Simulation summary

compound, symmetry, case, method, remark, result, lab value
cubic perovskite CsCdF3, Pm-3m, -, DFT (PBEsol), -, Hill-averaged Poisson ratio 0.318; polycrystalline P-wave velocity 4.190 km/s; v_t (polycrystal) 2.165 km/s; Debye temperature (elastic) 276.8 K, "Poisson's ratio 0.307 (cubic perovskite, 298 K, Hill average of single-crystal elastic constants, ultrasonic pulse), longitudinal speed of sound 4.226 km/s (cubic perovskite, 298 K, Hill average of single-crystal elastic constants, ultrasonic pulse), Debye temperature 284.2 K (perovskite (cubic), 298 K, from elastic constants, from room-temperature elastic constants, Hill average)"
cubic AlN, F-43m, -, r2SCAN meta-GGA, -, Hill-averaged Poisson ratio 0.237; Vickers hardness H_V from an empirical formula 20.33 GPa; polycrystalline P-wave velocity 10.94 km/s; v_t (polycrystal) 6.419 km/s; Debye temperature (elastic) 970.0 K, "AlN (P63mc): Poisson's ratio 0.25 (ceramic, hot-pressed), longitudinal speed of sound 10400 m/s, or 10.4 km/s (single crystal, thickness extensional mode); AlN (hexagonal, P63mc): Vickers hardness 1200 kgf/mm²; AlN (wurtzite, P63mc): transverse speed of sound 6333 m/s, Debye temperature 950 K (0 K, calorimetric)"
fcc Pt, -, -, DFT (PBE), -, Hill-averaged Poisson ratio 0.407; polycrystalline P-wave velocity 3.845 km/s; v_t (polycrystal) 1.525 km/s; Debye temperature (elastic) 205.8 K, "Poisson's ratio 0.38 (polycrystal, 295 K), longitudinal speed of sound 3.96 km/s (298 K), transverse speed of sound 1.67 km/s (polycrystal, 293 K), Debye temperature 234 K (bulk value, not surface)"
zinc blende CdS, -, -, DFT (PBE), -, Hill-averaged Poisson ratio 0.354; polycrystalline P-wave velocity 4.093 km/s; v_t (polycrystal) 1.946 km/s; Debye temperature (elastic) 219.9 K, "CdS (hexagonal, P63mc): Poisson's ratio 0.38 (polycrystal, 293 K); CdS (hexagonal, point group 6mm, P63mc): longitudinal speed of sound 4.5 km/s (single crystal, extensional mode); CdS (wurtzite, P63mc): transverse speed of sound 1.84 km/s, Debye temperature 215 K (calorimetric, low-temperature limit)"
AuCu3-type ScIn3, Pm-3m, -, DFT (PBEsol), -, Hill-averaged Poisson ratio 0.318; polycrystalline P-wave velocity 3.728 km/s; v_t (polycrystal) 1.925 km/s; Debye temperature (elastic) 228.6 K, -
rock-salt CsCl, Fm-3m, -, r2SCAN+D3(BJ), -, Hill-averaged Poisson ratio 0.323; polycrystalline P-wave velocity 2.684 km/s; v_t (polycrystal) 1.373 km/s; Debye temperature (elastic) 131.9 K, "CsCl (CsCl structure, Pm-3m): longitudinal speed of sound 2.839 km/s (polycrystal, derived from elastic constants and density, VRH average), transverse speed of sound 1.585 km/s (polycrystal, derived from elastic constants and density, VRH average); CsCl (Pm-3m): Debye temperature 175 K; CsCl (cubic, Pm-3m): Poisson's ratio 0.27 (293 K, polycrystal average from single-crystal data)"
CaTaO3, Pm-3m, -, DFT (PBEsol), -, Hill-averaged Poisson ratio 0.363; polycrystalline P-wave velocity 6.358 km/s; v_t (polycrystal) 2.951 km/s; Debye temperature (elastic) 424.4 K, -
BaSrHf2O6, Fm-3m, -, WC, -, Hill-averaged Poisson ratio 0.240; polycrystalline P-wave velocity 6.361 km/s; v_t (polycrystal) 3.723 km/s; Debye temperature (elastic) 509.0 K, -
cubic SrSnO3, -, -, DFT (PBE), -, Hill-averaged Poisson ratio 0.243; polycrystalline P-wave velocity 6.561 km/s; v_t (polycrystal) 3.822 km/s; Debye temperature (elastic) 526.3 K, -
AgLi, Pm-3m, cell parameters taken from AgMg, DFT (PBE), -, Hill-averaged Poisson ratio 0.331, -
PbCl2, Fm-3m, -, r2SCAN meta-GGA, -, Hill-averaged Poisson ratio 0.364; polycrystalline P-wave velocity 3.324 km/s; v_t (polycrystal) 1.538 km/s; Debye temperature (elastic) 168.8 K, "PbCl2 (orthorhombic, Pnma): Poisson's ratio 0.342 (298 K, Hill average of single-crystal constants, Brillouin scattering elastic constants), longitudinal speed of sound 2.698 km/s (298 K, isotropic Hill average from single-crystal constants, Brillouin scattering elastic constants), transverse speed of sound 1.323 km/s (298 K, isotropic Hill average from single-crystal constants, Brillouin scattering elastic constants), Debye temperature 148.7 K (298 K, from elastic constants, from Hill average velocities, Brillouin scattering elastic constants)"
PdSe2, Pa-3, -, DFT-LDA, -, Hill-averaged Poisson ratio 0.376; polycrystalline P-wave velocity 4.373 km/s; v_t (polycrystal) 1.949 km/s; Debye temperature (elastic) 244.6 K, -
BaSnO3, Pm-3m, cell parameters taken from BaFeO3, r2SCAN meta-GGA, -, Hill-averaged Poisson ratio 0.285; polycrystalline P-wave velocity 7.784 km/s; v_t (polycrystal) 4.271 km/s; Debye temperature (elastic) 615.1 K, "unstrained BaSnO3 (Pm-3m): Poisson's ratio 0.22 (ceramic, 298 K, 95% dense, derived from measured E and G), transverse speed of sound 3814 m/s (ceramic, 95% dense, ultrasonic pulse-echo), Debye temperature 522 K (ceramic, from elastic constants, 95% dense, ultrasonic pulse-echo); unstrained BaSnO3 (cubic perovskite, Pm-3m): longitudinal speed of sound 6150 m/s"
zinc blende GaP, -, -, DFT (PBE), -, Hill-averaged Poisson ratio 0.224; Vickers hardness H_V from an empirical formula 7.593 GPa; polycrystalline P-wave velocity 6.002 km/s; v_t (polycrystal) 3.581 km/s; Debye temperature (elastic) 425.6 K, "Poisson's ratio 0.31 (single crystal), Knoop hardness 950 kgf/mm² (25 g load, orientation-dependent), longitudinal speed of sound 6.32 km/s (298 K), transverse speed of sound 3.75 km/s, Debye temperature 445 K (zincblende)"
Sc3PbC, Pm-3m, -, WC, -, Hill-averaged Poisson ratio 0.188; polycrystalline P-wave velocity 5.784 km/s; v_t (polycrystal) 3.584 km/s; Debye temperature (elastic) 446.0 K, -
galena (PbS), -, -, DFT (PBE), -, Hill-averaged Poisson ratio 0.260; polycrystalline P-wave velocity 3.567 km/s; v_t (polycrystal) 2.032 km/s; Debye temperature (elastic) 224.1 K, "Poisson's ratio 0.28 (galena, isotropic mean value for mineral), longitudinal speed of sound 3450 m/s (300 K, ultrasonic pulse-echo), transverse speed of sound 1910 m/s (NaCl type), Debye temperature 229 K (from elastic constants)"
cubic perovskite BaIrO3, -, -, DFT (PBE), -, Hill-averaged Poisson ratio 0.341; polycrystalline P-wave velocity 5.064 km/s; v_t (polycrystal) 2.485 km/s; Debye temperature (elastic) 348.1 K, "BaIrO3 (3C): Debye temperature 335 K (calorimetric, low-temperature specific heat)"
zinc blende BeSe, F-43m, -, r2SCAN+D4, -, Hill-averaged Poisson ratio 0.216; polycrystalline P-wave velocity 6.075 km/s; v_t (polycrystal) 3.655 km/s; Debye temperature (elastic) 467.4 K, -
cubic Li3Bi, -, -, DFT (PBEsol), -, Hill-averaged Poisson ratio 0.191, -
cubic perovskite CsPbF3, -, -, DFT (PBEsol), -, Hill-averaged Poisson ratio 0.330; polycrystalline P-wave velocity 3.406 km/s; v_t (polycrystal) 1.715 km/s; Debye temperature (elastic) 203.2 K, -
Si5Ge3, P-43m, -, DFT (PBE), -, Hill-averaged Poisson ratio 0.209; Vickers hardness H_V from an empirical formula 8.491 GPa; polycrystalline P-wave velocity 6.676 km/s; v_t (polycrystal) 4.049 km/s; Debye temperature (elastic) 477.7 K, -
luzonite AlGa3As4, -, -, DFT (PBE), -, Hill-averaged Poisson ratio 0.234; Vickers hardness H_V from an empirical formula 6.135 GPa; polycrystalline P-wave velocity 4.997 km/s; v_t (polycrystal) 2.943 km/s; Debye temperature (elastic) 338.0 K, -
In2SiF6, Fm-3m, -, DFT (PBEsol), -, Hill-averaged Poisson ratio 0.420; polycrystalline P-wave velocity 2.639 km/s; v_t (polycrystal) 0.982 km/s; Debye temperature (elastic) 130.5 K, -
GaAlO3, Pm-3m, -, DFT-LDA, -, Hill-averaged Poisson ratio 0.323; polycrystalline P-wave velocity 7.497 km/s; v_t (polycrystal) 3.836 km/s; Debye temperature (elastic) 608.7 K, -
simple cubic Bi, -, -, r2SCAN meta-GGA, -, Hill-averaged Poisson ratio 0.330, "Bi (rhombohedral): Poisson's ratio 0.33 (polycrystal, derived from measured elastic moduli)"
sulvanite-type Cu3NbS4, -, -, DFT (PBE), -, Hill-averaged Poisson ratio 0.255; polycrystalline P-wave velocity 4.234 km/s; v_t (polycrystal) 2.428 km/s; Debye temperature (elastic) 289.9 K, -
Li3As, Fm-3m, -, DFT (PBE), -, Hill-averaged Poisson ratio 0.176; polycrystalline P-wave velocity 5.460 km/s; v_t (polycrystal) 3.425 km/s; Debye temperature (elastic) 461.4 K, -
Cd2C, Fm-3m, -, r2SCAN meta-GGA, -, Hill-averaged Poisson ratio 0.324; polycrystalline P-wave velocity 4.348 km/s; v_t (polycrystal) 2.218 km/s; Debye temperature (elastic) 289.8 K, -
double perovskite Cs2AgInF6, -, -, DFT (PBE), -, Hill-averaged Poisson ratio 0.347; polycrystalline P-wave velocity 3.364 km/s; v_t (polycrystal) 1.628 km/s; Debye temperature (elastic) 202.0 K, -
low quartz (SiO2), -, -, DFT (PBEsol), doubtful, Hill-averaged Poisson ratio 0.059, "Poisson's ratio 0.08 (α-quartz, isotropic average)"
zinc blende AlSb, -, cell parameters taken from GaSb, DFT (PBEsol), -, Hill-averaged Poisson ratio 0.296; polycrystalline P-wave velocity 4.784 km/s; v_t (polycrystal) 2.576 km/s; Debye temperature (elastic) 280.2 K, "unstrained AlSb (F-43m): Poisson's ratio 0.268 (isotropic average of measured elastic constants), longitudinal speed of sound 4.91 km/s, transverse speed of sound 2.84 km/s, Debye temperature 292 K (referred to 0 K)"
cubic spinel ZnIn2O4, -, -, DFT (PBE), doubtful, Hill-averaged Poisson ratio 0.312; polycrystalline P-wave velocity 5.740 km/s, -